| Crystal | Symmetry | Case | Theory | Remark | Result | expt. |
|---|---|---|---|---|---|---|
| WCu4 | No. 87 | - | vdW-DF3-opt1 | - | density of states N(E) averaged over approximately E_F ± 0.2 eV 0.713 states/eV per atom | - |
| HgMgSe2 | No. 156 | - | PBEsol | - | formation energy from the elements -0.7 eV/atom | - |
| MoCo5 | No. 65 | - | PBEsol | - | crystal density 9.922 g/cc; mean nearest-neighbour distance 2.450 Å; cell parameter a 3.525 Å; unit-cell parameter b 10.54 Å; length of lattice vector c 3.519 Å; average nearest-neighbor distance at the 12-coordinate Co site 2.485 Å | - |
| GePb2Si2C4Sn | No. 1 | +1% strain applied along the [001] axis | vdW-DF-cx | - | calculated E_gap 0.5 eV | - |
| HfTiMo2 | No. 123 | - | HISS+SOC | doubtful: it relaxed to a cell whose proportions differ from the given one's by over 8% | density of states N(E) averaged over approximately E_F ± 0.2 eV 0.669 states/eV per atom; average v_F 3.892 10⁵ m/s | - |
| ZrNbSb | No. 139 | - | TM | - | density of states N(E) averaged over approximately E_F ± 0.2 eV 0.569 states/eV per atom | - |
| CdCuOS | No. 129 | biaxial ε_∥ = -1.5%, (100) plane | HSE06 | - | lowest ω_opt(Γ) (< 0 if imaginary) -169.9 cm⁻¹ | - |
| InGa4Al3As8 | No. 160 | - | r²SCAN | - | lowest ω_opt(Γ) (< 0 if imaginary) 31.06 cm⁻¹; isotropic average of the lattice thermal conductivity tensor at 300 K 22.70 W m⁻¹ K⁻¹; κ_L (⊥ c, 300 K) 27.46 W m⁻¹ K⁻¹; κ_L,c(300 K) 13.16 W m⁻¹ K⁻¹; Tr(κ_L)/3 at 300 K with zero isotopic mass variance 22.95 W m⁻¹ K⁻¹ | - |
| 21R-SiC | R3m | - | PBEsol | - | atomic volume 10 Å^3/atom | SiC (P3m1): volume 10.34 Å³/atom (diffraction) |
| InNbO3 | No. 160 | - | r²SCAN | - | formation energy from the elements -2.2 eV/atom | - |
| CsRbPdS2 | Imm2 | - | MACE-MPA-0 (machine-learned potential) | - | atomic volume 29 Å^3/atom | - |
| Hf2RuAl3 | R-3m | - | PET-OMAD-S (machine-learned potential) | - | polycrystalline shear modulus in the Voigt-Reuss-Hill approximation 67.84 GPa; polycrystalline Young's modulus (Hill) 174.1 GPa; second-order elastic constant C11 215.8 GPa; second-order elastic constant C12 102.1 GPa; second-order elastic constant C13 83.10 GPa; second-order elastic constant C33 237.9 GPa | - |
| KLiZnTe2 | No. 119 | - | r²SCAN | - | atomic volume 29 Å^3/atom | - |
| Cd5HgO6 | No. 12 | - | SevenNet-l3i5 (machine-learned potential) | without LO-TO splitting | top zone-centre optical mode 391 cm⁻¹ | - |
| Cs2RbRhCl6 | Fm-3m | +1.5% shear strain between [110] and [001] | HSE06 | - | calculated E_gap 3.5 eV | - |
| Ta2W | P4/nmm | - | PBEsol | - | lowest ω_opt(Γ) (< 0 if imaginary) 74.90 cm⁻¹ | - |
| Hg7S5Te2 | No. 160 | - | Stillinger-Weber (force field) | without LO-TO splitting | top zone-centre optical mode 341 cm⁻¹ | - |
| MgCdSn2As4 | I-4 | - | HSE06 | - | calculated smallest direct gap 0.797 eV | - |
| Ta6Ge2P | No. 189 | - | optB86b-vdW | doubtful: it includes the strain energy of another functional's geometry | formation energy from the elements -0.4 eV/atom | - |
| LaRh2PtB | No. 123 | in the YRh2PtB lattice | PBEsol+U | - | calculated E_gap 0.0 eV | - |
| RuNiMgGa | No. 216 | - | r²SCAN | without LO-TO splitting | top zone-centre optical mode 339 cm⁻¹ | - |
| Hf2Ir6C | No. 225 | - | HSE06 | doubtful: it includes the strain energy of another functional's geometry | formation energy from the elements -0.8 eV/atom | - |
| AgAuSn2 | No. 123 | - | LDA | - | lowest ω_opt(Γ) (< 0 if imaginary) 38.49 cm⁻¹ | - |
| Pb2SeTe | No. 25 | +1.6% strain applied along the [010] axis | LDA | without LO-TO splitting | top zone-centre optical mode 94 cm⁻¹ | - |